First-principles data

Formula & Symmetry & Case & Functional & Remark & Result & observed \\
\hline
Sr3ZrHf2O9 & No. 123 & +1.5% biaxial strain parallel to (001) & DFT-PBEsol & - & unit cell dimension a 4.175 angstrom; cell parameter along the c axis 12.27 angstrom; density ρ 6.638 g/cc; average nearest-neighbour interatomic distance 2.236 angstrom; d_min(O–first shell) 2.040 angstrom; first-shell O bond distance (max.) 2.088 angstrom & - \\
AuCu3-type ScIn3 & No. 221 & uniaxially strained by -3.6% along [111] & DFT-PBEsol & - & unit cell dimension a 4.436 angstrom; density ρ 7.418 g/cc; average nearest-neighbour interatomic distance 3.087 angstrom; d_min(In–first shell) 3.087 angstrom; first-shell In bond distance (max.) 3.186 angstrom; mean transverse strain ε_trans 1.124 % & unstrained ScIn3 (Cu3Au type, Pm-3m): a = 4.477 Å \\
Y2MnFeO6 & No. 187 & at 16 GPa & DFT-r2SCAN & not the ground state & N(E) within ~0.2 eV of E_F 0.187 states/eV per atom; DOS spin polarization near E_F 36.61 %; largest on-site spin moment 3.537 μ_B & - \\
tetragonal Ba122 & - & -0.5% biaxial strain parallel to (001) & PET-MAD-S 1.6 (machine-learned potential) & - & cell volume per atom 19.4 Å3/atom & unstrained BaFe2As2 (I4/mmm): volume = 20.43 Å³/atom (293 K, diffraction) \\
Rb2PbCuBr6 & No. 225 & - & DFT-PBEsol & doubtful & N(E) within ~0.2 eV of E_F 0.198 states/eV per atom & - \\
GeSiS2Se2 & C2 & -0.5% uniaxial strain along [001] & DFT-PBEsol & - & CBM effective mass 0.52 m_e & - \\
zinc-blende ZnS & No. 216 & +1% equibiaxial strain in (111), other strain components zero & DFT (LDA) & - & strain energy E_s 2.457 meV per atom; mean in-plane stress σ_∥ (positive = tensile) 2.050 GPa & - \\
VMo7N8 & No. 156 & - & PW91 & doubtful: it includes the strain energy of another functional's geometry & formation enthalpy -0.53 eV per atom & - \\
Pb2ZrNbO6 & No. 123 & uniaxially strained by +1% along [001] & DFT-PBE & - & theoretical band gap 0.00 eV & - \\
TiSSe & P-3m1 & - & rev-vdW-DF2 & - & N(E) within ~0.2 eV of E_F 0.295 states/eV per atom; G_Hill 28.99 GPa; E_VRH 69.94 GPa; elastic stiffness coefficient c11 127.1 GPa; elastic stiffness coefficient c12 26.30 GPa; elastic stiffness coefficient c13 13.24 GPa & - \\
WMoSeSTe2 & No. 156 & uniaxially strained by +1.6% along [11-20] & GW (G0W0 from PBE) & - & theoretical band gap 0.84 eV & - \\
NiCuAl6 & P-6m2 & at 6 GPa & DFT (LDA) & - & unit cell dimension a 4.152 angstrom; cell parameter along the c axis 7.383 angstrom; density ρ 4.280 g/cc; average nearest-neighbour interatomic distance 2.396 angstrom; d_min(Ni–first shell) 2.382 angstrom; first-shell Ni bond distance (max.) 2.716 angstrom & - \\
Si & Ia-3 & - & PET-MAD-S 1.6 (machine-learned potential) & - & frequency of the lowest Γ-point optical mode (negative values denote imaginary frequencies) 176.4 cm^-1 & - \\
HfPdTe4 & P2/m & - & DFT (LDA) & - & N(E) within ~0.2 eV of E_F 0.505 states/eV per atom & - \\
Sn4Ge3C & No. 215 & - & DFT-PBE & - & cell volume per atom 26.0 Å3/atom & - \\
HfSnS4 & No. 12 & - & rev-vdW-DF2 & doubtful & N(E) within ~0.2 eV of E_F 0.117 states/eV per atom & - \\
InAuO & No. 67 & - & DFT-PBE & doubtful & N(E) within ~0.2 eV of E_F 0.066 states/eV per atom & - \\
Li2NiZrO4 & C2/m & -1.6% uniaxial strain along [010] & MACE-MPA-0 (machine-learned potential) & - & cell volume per atom 10.2 Å3/atom & - \\
ZrTaC2 & No. 166 & - & PET-OMAD-S (machine-learned potential) & - & frequency of the lowest Γ-point optical mode (negative values denote imaginary frequencies) 149.6 cm^-1 & - \\
VTa2CN2 & No. 156 & - & DFT-PBEsol & - & density ρ 12.33 g/cc; average nearest-neighbour interatomic distance 2.157 angstrom; unit cell dimension a 2.904 angstrom; cell parameter along the c axis 8.349 angstrom; mean bond length between the Ta site and its 6 nearest neighbours 2.207 angstrom & - \\
trigonal Te & P3221 & - & SevenNet-0 (machine-learned potential) & doubtful: it relaxed to a cell whose proportions differ from the given one's by over 8% & G_Hill 8.79 GPa; E_VRH 24.98 GPa; elastic stiffness coefficient c11 69.34 GPa; elastic stiffness coefficient c12 44.15 GPa; elastic stiffness coefficient c44 6.89 GPa; ν_H 0.421 & shear modulus = 16 GPa (trigonal), Young's modulus = 41 GPa, C11 = 32.57 GPa (trigonal, single crystal, 298 K), C12 = 8.6 GPa (trigonal, single crystal, constant electric field), C44 = 31.8 GPa (single crystal), Poisson's ratio = 0.33 (hexagonal) \\
Mg3Al & No. 221 & - & DFT-PBE & - & elastic stiffness coefficient c44 28.16 GPa; ν_H 0.272; speed of sound (longitudinal, polycrystalline) 6.335 km/s; speed of sound (shear waves, polycrystal) 3.545 km/s; Debye temperature derived from elastic moduli 424.4 K & - \\
FeCoPtNi & No. 47 & uniaxially strained by -0.75% along [010] & RPBE & - & net magnetic moment μ 1.40 μB per atom & unstrained FeCoPtNi (alloy, Fm-3m): saturation moment per atom = 1.452 μB (50 K, isothermal magnetization) \\
InBPAs & No. 160 & - & DFT-PBEsol & - & G_Hill 45.30 GPa; E_VRH 114.8 GPa; elastic stiffness coefficient c11 128.7 GPa; elastic stiffness coefficient c12 45.42 GPa; elastic stiffness coefficient c13 49.15 GPa; elastic stiffness coefficient c33 212.6 GPa & - \\
ZrIr2 & Fd-3m & - & DFT-r2SCAN & - & frequency of the lowest Γ-point optical mode (negative values denote imaginary frequencies) -86.07 cm^-1 & - \\
Zn2HfSnO6 & No. 146 & +1.6% biaxial strain parallel to (10-10) & MACE-MPA-0 (machine-learned potential) & - & strain energy E_s 4.745 meV per atom; mean in-plane stress σ_∥ (positive = tensile) 4.049 GPa & - \\
Sr2HfZrO6 & P4/mmm & - & WC & - & cell volume per atom 14.0 Å3/atom & - \\
gallium & No. 64 & - & RPBE+D3 & - & cell volume per atom 20.1 Å3/atom & volume = 19.59 Å³/atom (diffraction) \\
ZrTi2N3 & No. 71 & uniaxially strained by -1% along [010] & DFT-PBE & - & unit cell dimension a 3.099 angstrom; b lattice parameter 4.353 angstrom; cell parameter along the c axis 9.306 angstrom; density ρ 6.056 g/cc; average nearest-neighbour interatomic distance 2.137 angstrom; d_min(Ti–first shell) 2.118 angstrom & - \\
SnGeTe2 & No. 8 & -1.5% equibiaxial strain in (100), other strain components zero & DFT (LDA) & doubtful: the gap is so narrow that the bands may be crossed or inverted & theoretical band gap 0.13 eV & - \\
copper germanide & No. 221 & - & PET-OMat-S (machine-learned potential) & - & formation enthalpy 0.02 eV per atom & - \\
In4S3Se3 & R32 & -1.2% biaxial strain in the (10-10) plane & PET-MAD-S 1.6 (machine-learned potential) & - & strain energy E_s 1.996 meV per atom; mean in-plane stress σ_∥ (positive = tensile) -1.140 GPa & - \\